orthorhombic tridymite (silica) (space group No. 20) (-2.4% (100) biaxial strain) was studied in PBEsol, where its calculated minimum direct energy gap equals 5.666 eV. Experimentally, unstrained SiO2 (P42/mnm) has an optical gap of 8.75 eV (single crystal, 290 K, optical absorption threshold).
Al4Sb3As (space group No. 215) was studied in PET-MAD-S 1.6 (machine-learned potential) (remark: without LO-TO splitting), where its maximum zone-center phonon frequency (no LO-TO splitting) equals 347 1/cm.
Within rev-vdW-DF2, In2Ge2O5 (space group No. 164) is found to have a calculated bandgap of 0.31 eV.
Within LDA, MoSSe (space group No. 187) is found to have a calculated bandgap of 0.35 eV. As measured, MoSSe (P3m1) has an optical gap of 1.78 eV (film, 1 layer, 0 K, photoluminescence of the neutral exciton).
GaY2N3 (space group No. 139) was studied in PET-OMat-S (machine-learned potential), where its bulk modulus B equals 143 GPa.
Zr4Hf3N7 (space group No. 71) was studied in r2SCAN, where its density of states within about 0.4 eV of the Fermi energy equals 0.302 states/eV per atom.
Within PET-OMAD-S (machine-learned potential), MoTiS3Se (space group No. 156) (remark: doubtful: it includes the strain energy of another functional's geometry) is found to have a ΔEf of -1.03 eV atom⁻¹.
Within PBE, AlAgCaLi (space group No. 216) (pressure: 10 GPa) is found to have a volume per atom of 17.2 Å^3/atom.
Within HSE06, V2GeO4F2 (space group No. 62) (-1% (100) biaxial strain) is found to have a net magnetization of 0.44 μ_B/atom.
An ultrathin sheet of NbYN2Br2 was studied in HSE06, where its calculated minimum direct energy gap equals 1.734 eV.
Within PET-MAD-S 1.6+D3(BJ) (machine-learned potential), Bi4AsTe4Cl (space group No. 12) (-2% (100) biaxial strain) is found to have a volume per atom of 32.0 Å^3/atom.
SnGe2C3 (space group No. 44) (with the lattice vectors of SnSi2C3) was studied in PBEsol, where its softest optical mode frequency at q = 0 (negative if unstable) equals 148.2 1/cm, its ⟨ε∞⟩ equals 8.006 and its isotropically averaged refractive index n(λ → ∞) equals 2.830.